Hf$_3$Nb$_3$Ir$_2$ (Pmm2, orthorhombic) by DFT-r2SCAN -> ΔH$_f$ -0.50 eV atom⁻¹
Mn$_4$Fe$_2$PtNi$_3$ (P4mm, tetragonal) by DFT-PBEsol -> V/N 11.4 Å³ per atom
Sc$_5$GeS$_4$ (I4/m, tetragonal) by revTPSS -> ΔH$_f$ -1.80 eV atom⁻¹
CaCoZn$_3$ (Pm$\bar{3}$m, cubic), under 15 GPa by DFT-PBEsol -> calculated band gap 0.00 eV
Fe$_6$Si (R$\bar{3}$m, rhombohedral), ISPIN = 1 by DFT-PBEsol -> V/N 10.2 Å³ per atom
Gd$_2$Zn$_2$In (P4/mbm, tetragonal) by DFT-r2SCAN -> polycrystalline shear wave velocity 2.151 km/s, Debye characteristic temperature from elastic data 250.2 K
PbZn$_2$O$_3$ (Immm, orthorhombic) by DFT-r2SCAN -> V/N 12.6 Å³ per atom
Zr$_2$GaB (R$\bar{3}$m, rhombohedral), under biaxial strain of -1% in the (11$\bar{2}$0) plane by r2SCAN+SOC -> DOS within ~0.2 eV of E$_F$ 0.416 states/eV per atom, Fermi velocity averaged over the Fermi surface 5.219 10⁵ m/s, strain energy 2.507 meV atom⁻¹, mean in-plane normal stress in the tension-positive convention -2.238 GPa
VSSe (P6$_3$mc, hexagonal) by rev-vdW-DF2 (remark: not the ground state; doubtful) -> bulk modulus K 47 GPa
Ca$_8$Co (Fm$\bar{3}$m, cubic) by HISS (remark: without LO-TO splitting) -> top zone-centre optical mode 192 cm⁻¹
LiAgPb$_2$S$_3$ (Cm, monoclinic) by DFT-HSE06 -> ΔH$_f$ -0.64 eV atom⁻¹
C$_4$H$_4$O$_2$ (P$\bar{1}$, triclinic) by HSE06+D3 -> unit-cell parameter a 4.958 angstrom, lattice parameter b 6.911 angstrom, c lattice constant 7.032 angstrom, crystallographic density D$_x$ 1.371 g/cm³, mean nearest-neighbour distance 1.127 angstrom, minimum first-shell distance around O 1.012 angstrom [experimental value: a = 5.067, b = 7.064, c = 7.163 Å (single crystal, 226 K, single-crystal X-ray diffraction, on the paper's own axes)]
3C-AlN by LAK -> electron band mass 0.39 m_0
CaV2O4 (Fd-3m) by DFT-PBEsol -> net spin moment 0.57 μ_B/atom
tetrataenite (NiFe), shear strain of +2.25% between the [001] and [110] directions by DFT-r2SCAN -> DOS within ~0.2 eV of E$_F$ 0.605 states/eV per atom, Fermi velocity averaged over the Fermi surface 5.200 10⁵ m/s, spin polarization near the Fermi level -55.67 %, maximum spin magnetic moment on a single atom 2.954 Bohr magnetons, strain energy 1.959 meV atom⁻¹, τ$_{shear}$ 2.567 GPa [experimental value: unstrained Fe0.5Ni0.5 (alloy, Fm-3m): ordered moment = 2.54 μB (single crystal, for Fe, 300 K, disordered, neutron scattering)]
AuPdNiGa (Pmmm, orthorhombic) by HSE12s -> calculated band gap 0.00 eV